Computed values

At the DFT (PBE) level, PbCd2SSe2 (No. 164) (+3.6% biaxial strain parallel to (0001)) shows a lattice constant a of 4.253 angstrom, a c of 9.758 angstrom, a crystal density of 6.757 g/cm³, a nearest-neighbor distance averaged over all atoms of 2.911 angstrom, a minimum first-shell coordination distance d_min of S of 2.863 angstrom and a longest center-to-vertex distance in the S coordination polyhedron of 2.863 angstrom.
At the DFT-LDA level, Pd3Te (Fm-3m) shows a lattice constant a of 6.335 angstrom, a crystal density of 11.68 g/cm³ and a nearest-neighbor distance averaged over all atoms of 2.743 angstrom.
According to DFT (PBEsol), four-layer hexagonal BaRuO3 has a lattice constant a of 5.675 angstrom, a c of 9.439 angstrom, a crystal density of 7.225 g/cm³, a nearest-neighbor distance averaged over all atoms of 2.152 angstrom, a minimum first-shell coordination distance d_min of O of 1.976 angstrom and a longest center-to-vertex distance in the O coordination polyhedron of 1.988 angstrom. As measured, BaRuO3 (P63/mmc) has a = 5.73, c = 9.5 Å (4H, ceramic).
At the DFT (PBE) level, HfTiSi4 (Amm2) (-2.4% biaxial strain in the (010) plane) shows a lattice constant a of 3.530 angstrom, a b lattice parameter of 3.677 angstrom, a c of 13.79 angstrom, a crystal density of 6.285 g/cm³, a nearest-neighbor distance averaged over all atoms of 2.521 angstrom and a minimum first-shell coordination distance d_min of Hf of 2.655 angstrom.
According to DFT (PBE), BaAlSiH (P3m1) (+1% biaxial strain in the (0001) plane) has a lattice constant a of 4.372 angstrom, a c of 5.175 angstrom, a crystal density of 3.749 g/cm³, a nearest-neighbor distance averaged over all atoms of 2.162 angstrom, a minimum first-shell coordination distance d_min of Si of 2.556 angstrom and a longest center-to-vertex distance in the Si coordination polyhedron of 2.556 angstrom. Experiment gives unstrained BaAlSiH (P3m1) a = 4.309 Å (powder).
At the r2SCAN meta-GGA level, TaWN2 (No. 8) shows a lattice constant a of 16.89 angstrom, a b lattice parameter of 3.110 angstrom, a c of 5.601 angstrom, a crystal density of 13.30 g/cm³, a nearest-neighbor distance averaged over all atoms of 2.014 angstrom and a β angle of the conventional unit cell of 90.49 °.
At the PBE+D3(BJ) level, Mo3ReS4Se4 (P3m1) (+1% biaxial strain in the (0001) plane) shows a lattice constant a of 3.231 angstrom, a c of 24.56 angstrom, a crystal density of 6.867 g/cm³, a nearest-neighbor distance averaged over all atoms of 2.445 angstrom, a minimum first-shell coordination distance d_min of S of 2.371 angstrom and a longest center-to-vertex distance in the S coordination polyhedron of 2.412 angstrom.
At the PBE+D3(BJ) level, HfPtSe4 (P2/m) (+1.2% biaxial strain in the (100) plane) shows a lattice constant a of 5.829 angstrom, a b lattice parameter of 3.786 angstrom, a c of 6.173 angstrom, a crystal density of 8.412 g/cm³, a nearest-neighbor distance averaged over all atoms of 2.579 angstrom and a minimum first-shell coordination distance d_min of Se of 2.551 angstrom.
According to rev-vdW-DF2, Bi2CoAlO6 (No. 25) (remark: not the ground state) has a lattice constant a of 3.682 angstrom, a b lattice parameter of 7.380 angstrom, a c of 4.687 angstrom, a crystal density of 7.821 g/cm³ and a nearest-neighbor distance averaged over all atoms of 1.931 angstrom.
According to DFT (PBEsol), Cu6TaNbTe8 (P-42m) (-1.6% biaxial strain in the (110) plane) has a lattice constant a of 5.843 angstrom, a c of 11.53 angstrom, a crystal density of 7.072 g/cm³, a nearest-neighbor distance averaged over all atoms of 2.571 angstrom, a minimum first-shell coordination distance d_min of Nb of 2.643 angstrom and a longest center-to-vertex distance in the Nb coordination polyhedron of 2.922 angstrom.
At the DFT (PBEsol) level, Li8SnO6 (No. 148) shows a lattice constant a of 5.457 angstrom, a c of 15.28 angstrom, a crystal density of 3.418 g/cm³ and a nearest-neighbor distance averaged over all atoms of 1.923 angstrom. In the lab, Li8SnO6 (R-3) shows a = 5.464, c = 15.267 Å (diffraction).
At the DFT (PBEsol) level, Hf2Zr2CN3 (No. 160) (ε_[0001] = +2%, uniaxial) shows a lattice constant a of 3.203 angstrom, a c of 32.21 angstrom, a crystal density of 10.33 g/cm³, a nearest-neighbor distance averaged over all atoms of 2.263 angstrom, a minimum first-shell coordination distance d_min of Hf of 2.234 angstrom and a longest center-to-vertex distance in the Hf coordination polyhedron of 2.318 angstrom.